Ga2Al2P3Sb (C2) was studied in HSE06, where its calculated direct gap E_g,dir equals 1.770 eV.
Within r²SCAN, tetragonal Zr4RhGe (No. 97) is found to have a lattice constant a of 6.616 Å, a unit-cell edge length c of 5.431 Å, a volumetric mass density of 7.550 g/cm³ and an average nearest-neighbor distance of 2.795 Å.
rhombohedral Cr2GaC (No. 160) was studied in OFR2, where its near-Fermi-level density of states (DOS, window half-width ≈ 0.2 eV) equals 0.685 states/eV per atom and its mean Fermi speed equals 2.840 10⁵ m/s.
rhombohedral InAl4Sb4As (No. 160) was studied in r²SCAN (remark: doubtful: the gap is so narrow that the bands may be inverted), where its m_h* (harmonic average over directions) equals 0.181 m0.
Al2NP (R3m) (-1.2% biaxial strain in the (0001) plane) was studied in r2SCAN+rVV10, where its mean atomic volume equals 14.6 A^3/atom.
orthorhombic ordered Sc0.5In0.5N (No. 59) (external pressure of 4 GPa) was studied in DD-RSH-CAM, where its calculated direct gap E_g,dir equals 3.233 eV.
tetragonal In2Al2PSb3 (No. 115) was studied in GGA-PBEsol, where its elastic stiffness coefficient c13 equals 40.88 GPa, its elastic stiffness coefficient c33 equals 78.16 GPa, its elastic stiffness coefficient c44 equals 34.23 GPa, its Voigt-Reuss-Hill Poisson ratio ν_VRH equals 0.283, its empirically estimated Vickers hardness equals 4.074 GPa and its aggregate compressional wave velocity V_P equals 4.321 km s⁻¹.
Within DD-r2SCANH, triclinic SeOF2 (No. 1) is found to have a calculated direct gap E_g,dir of 7.470 eV.
Within HSE06, monoclinic Sr2Li2HfSe5 (No. 12) (-1% biaxial strain parallel to (001)) is found to have a lattice constant a of 13.62 Å, a lattice parameter b of 4.013 Å, a unit-cell edge length c of 10.23 Å, a volumetric mass density of 5.230 g/cm³, an average nearest-neighbor distance of 2.653 Å and a smallest first-neighbour distance of strontium of 3.063 Å.
tetragonal ordered In0.5Al0.5N (No. 122) was studied in vdW-DF-cx, where its calculated band gap equals 1.46 eV. When In0.5Al0.5N (alloy, wurtzite, P63mc) is measured, the optical gap is 2.56 eV (film, sputtered on sapphire, degenerate n-type 10^20-10^21 cm-3, Burstein-Moss shifted).
Within HSE06+D3, SnCl3Br (Pmn21) is found to have a calculated band gap of 4.49 eV.
Within r2SCAN+SOC, tetragonal Ag2AuSbTe4 (No. 121) is found to have a ΔE_f of -0.03 eV/atom.
cubic HfO2 (No. 205) was studied in vdW-DF3-opt2, where its maximum zone-centre vibrational frequency of the computational cell equals 684.9 cm⁻¹.
ZrMg2Ga (I4/mmm) (on the lattice of ZrIn2Ga) was studied in PET-OMAD-S (machine-learned potential), where its minimum optical phonon frequency ω_min at the Γ point (imaginary modes negative) equals 73.14 cm⁻¹.
InSb-IV (Cmcm) (+2.4% uniaxial strain along [100]) was studied in optPBE-vdW, where its minimum optical phonon frequency ω_min at the Γ point (imaginary modes negative) equals 12.31 cm⁻¹.
Within SevenNet-l3i5 (machine-learned potential), orthorhombic Cs2Mn4Se3S (No. 38) (remark: not the ground state; doubtful: it relaxed to a cell whose proportions differ from the given one's by over 8%; without LO-TO splitting) is found to have a maximum zone-center phonon frequency (no LO-TO splitting) of 239 cm⁻¹.
SrCuAlSi2 (I-4m2) was studied in MACE-MPA-0 (machine-learned potential) (remark: without LO-TO splitting), where its maximum zone-center phonon frequency (no LO-TO splitting) equals 338 cm⁻¹.
rhombohedral Hg4SSeTe2 (No. 160) was studied in HISS, where its calculated band gap equals 0.00 eV.
D1a WNi4 (+2% uniaxial deformation along [100]) was studied in GGA-PBEsol, where its mean atomic volume equals 11.3 A^3/atom. In experiments on unstrained WNi4 (I4/m), the volume is 11.67 Å³/atom (diffraction).
Within HSE06, PbC2Si5 (Cm) is found to have a calculated band gap of 0.00 eV.
Within GGA-PBEsol, orthorhombic TaIr5 (No. 65) (remark: without LO-TO splitting) is found to have a maximum zone-center phonon frequency (no LO-TO splitting) of 209 cm⁻¹.
Within rVV10, hexagonal MoTe2 (sheared by +2.4% between the [11-20] and [0001] axes) is found to have a minimum optical phonon frequency ω_min at the Γ point (imaginary modes negative) of 21.51 cm⁻¹.
rhombohedral Zn2Mg2SeTe3 (No. 160) was studied in r2SCAN+D3(BJ), where its CBM effective mass equals 0.15 m0.
Within SG4, monoclinic Ti6AlIn2N3 (No. 12) is found to have a near-Fermi-level density of states (DOS, window half-width ≈ 0.4 eV) of 0.528 states/eV per atom and an E_mix (ref. Ti2InN and Ti2AlN, both R-3m) of 3.510 meV/atom.
Hf2TiAl (P4/mmm) was studied in GGA-PBEsol, where its elastic stiffness coefficient c13 equals 86.75 GPa, its elastic stiffness coefficient c33 equals 177.4 GPa, its elastic stiffness coefficient c44 equals 95.01 GPa, its free-carrier plasma energy averaged over all directions equals 3.509 eV, its ħω_p,ab equals 3.561 eV and its bare c-axis plasma frequency ω_p,c equals 3.402 eV.
Within vdW-DF3-opt1, tetragonal Ba2AuSb (No. 123) (using the Sr2AuSb cell parameters) is found to have a near-Fermi-level density of states (DOS, window half-width ≈ 0.2 eV) of 0.338 states/eV per atom and a mean Fermi speed of 5.060 10⁵ m/s.
Within HISS, tetragonal Hf4PtAg (No. 123) is found to have an elastic stiffness coefficient c33 of 165.3 GPa, an elastic stiffness coefficient c44 of 81.89 GPa, a Voigt-Reuss-Hill Poisson ratio ν_VRH of 0.292, an aggregate compressional wave velocity V_P of 4.008 km s⁻¹, a transverse acoustic velocity v_T in polycrystalline form of 2.174 km s⁻¹ and an elastic Debye temperature θ_D of 265.5 K.
Within EAM (force field), tetragonal Ta2Pd (No. 140) is found to have a Hill-averaged shear modulus G_H of 60.22 GPa, an isotropic Young's modulus in the Voigt–Reuss–Hill (VRH) scheme of 165.8 GPa, an elastic stiffness coefficient c11 of 303.4 GPa, an elastic stiffness coefficient c12 of 232.6 GPa, an elastic stiffness coefficient c13 of 173.3 GPa and an elastic stiffness coefficient c33 of 271.6 GPa.
Within HSEsol, tetragonal TaPt2Ag (No. 139) (using the HfPt2Ag cell parameters) (remark: without LO-TO splitting) is found to have a maximum zone-center phonon frequency (no LO-TO splitting) of 178 cm⁻¹.
Within rigid-ion Morse (force field), tetragonal Ba2ZrSnO6 (No. 123) is found to have a compression modulus of 167 GPa.
MoPt2-type WPt2 (-0.75% uniaxial deformation along [100]) was studied in SCAN+rVV10, where its mean atomic volume equals 14.6 A^3/atom.
orthorhombic PdNO2Br6 (No. 65) (external pressure of 1.5 GPa) was studied in HSE06+D3(BJ), where its near-Fermi-level density of states (DOS, window half-width ≈ 0.2 eV) equals 0.395 states/eV per atom.